Calculated properties

PBE+D3(BJ) gives trigonal S2 Se1 Sn2 Te1 (P3m1) (P3m1 order with 10% unlike pairs) an average volume per atom of 25.1 Å³/atom.
PBEsol gives tetragonal Pd (I4/mmm) an average volume per atom of 14.6 Å³/atom. Measurements on Pd (Fm-3m) find a volume of 14.75 Å³/atom (diffraction).
vdW-DF-C09 gives orthorhombic Au1 K1 Li2 O2 (Ama2) an average volume per atom of 14.8 Å³/atom.
r2SCAN predicts that tetragonal Pb1 S2 Sn1 (P4/nmm) has an average volume per atom of 26.3 Å³/atom.
PBE+D3(BJ) gives tetragonal As3 Ga1 In2 (I-4m2) an average volume per atom of 26.6 Å³/atom.
SevenNet-l3i5 (machine-learned potential) gives rhombohedral Ge3 Si1 (R3m) an average volume per atom of 22.8 Å³/atom.
PBEsol predicts that MgCdZn2O4 (P3m1) (P3m1 order with 10% unlike pairs) has an average volume per atom of 12.9 Å³/atom.
PBE predicts that orthorhombic Ni1 Ru1 Si2 (Pmn2_1) has an average volume per atom of 13.1 Å³/atom.